DFT results

At the PBEsol level, intermetallic MoWNi in #156 shows a volume per atom of 14.1 Å^3/atom.
At the PBEsol+U level, SnZnCSe in #24 (+1.5% uniaxial strain along [010]) shows a volume per atom of 18.8 Å^3/atom.
According to PBE, SnCd₄SiO₈ in #10 has a volume per atom of 12.4 Å^3/atom.
At the SevenNet-0 (machine-learned potential) level, wurtzite cadmium oxide in #186 shows a volume per atom of 17.0 Å^3/atom. When CdO (Fm-3m) is measured, the volume is 12.94 Å³/atom (diffraction).
At the rev-vdW-DF2 level, the molybdenum rhenium telluride MoReTe₄ in #187 (at 3 GPa) shows a volume per atom of 23.8 Å^3/atom.
According to PET-OMat-S (machine-learned potential), the cesium hafnium zirconium iodide Cs₄HfZrI₁₂ in #166 (+2% biaxial strain in the (10-10) plane) has a volume per atom of 49.6 Å^3/atom.
At the rev-vdW-DF2 level, SrIn2SbP in P63mc (+1% uniaxial strain along [0001]) shows a volume per atom of 31.1 Å^3/atom.
According to PBE+D3(BJ), ScBP2 in P-3m1 (+0.75% uniaxial strain along [0001]) has a volume per atom of 13.9 Å^3/atom.
At the SevenNet-l3i5 (machine-learned potential) level, AlBN₂ in #156 (-2.4% biaxial strain in the (0001) plane) shows a volume per atom of 8.0 Å^3/atom.
According to PBEsol, the lead zirconium titanium oxide Pb₃ZrTi₂O₉ in #123 has a volume per atom of 12.8 Å^3/atom.
According to PET-OMat-S+D3(BJ) (machine-learned potential), GaSbSe₃ in #62 has a volume per atom of 26.7 Å^3/atom.
At the PBEsol level, the titanium tantalum niobium nitride TiTa₂Nb₂N₅ in #12 (+3% biaxial strain in the (010) plane) shows a volume per atom of 10.8 Å^3/atom.
At the PBEsol level, the zirconium niobium nitride ZrNbN₂ in #164 shows a volume per atom of 11.1 Å^3/atom.
According to optB88-vdW, 2H-WTe2 in P63/mmc has a volume per atom of 26.9 Å^3/atom.
At the LDA level, intermetallic BaCa₂Bi₂ in #164 shows a volume per atom of 38.1 Å^3/atom.
At the LDA level, the aluminum vanadium nitride Al₃V₃N₈ in #174 shows a volume per atom of 12.1 Å^3/atom.